compound & space group & case & theory & calculated band gap [eV] & measured \\
\hline
Ni$_{2}$Si (nickel silicide) & P$\bar{6}$2m & - & LDA & 0.00 & Ni2Si (Pnma): band gap 0 eV (metallic, no gap) \\
TaP (tantalum phosphide) & I4$_{1}$md & - & vdW-DF-cx & 0.00 & band gap 0 eV (metallic, no gap) \\
D022 VAl3 & I4/mmm & - & WC & 0.00 & - \\
(001) intermetallic Co$_{2}$Cu surface & P2/m & 12.1 Å thick film & rev-vdW-DF2 & 0.00 & - \\
In3Ga2AlP6 & Pm & - & GW (G0W0 from PBE) & 1.58 & - \\
halite (NaCl) & - & - & TPSS & 5.38 & band gap 8.97 eV \\
(100) matlockite PbFCl surface & - & 4.1 Å thick film & HSE06@PBE & 4.84 & bulk PbFCl (P4/nmm): band gap 5.2 eV (single crystal, reflection spectroscopy) \\
TiSi (titanium silicide) & - & (100) thin film, thickness: approx. 7 Å & r2SCAN+rVV10 & 0.00 & - \\
(001) AlPO$_{4}$ surface & P2$_{1}$ & 13.5 Å thick film & PBE+D3 & 4.50 & bulk AlPO4 (phase not stated): optical gap 8.1 eV \\
Li$_{2}$AgGe (lithium silver germanide) & Fm$\bar{3}$m & - & r2SCAN & 0.00 & - \\
Ga6PAs2Sb3 & Pm & - & TPSS & 0.00 & - \\
InSb$_{3}$Se$_{3}$TeS$_{2}$ & - & 2D form & HSEsol & 1.17 & - \\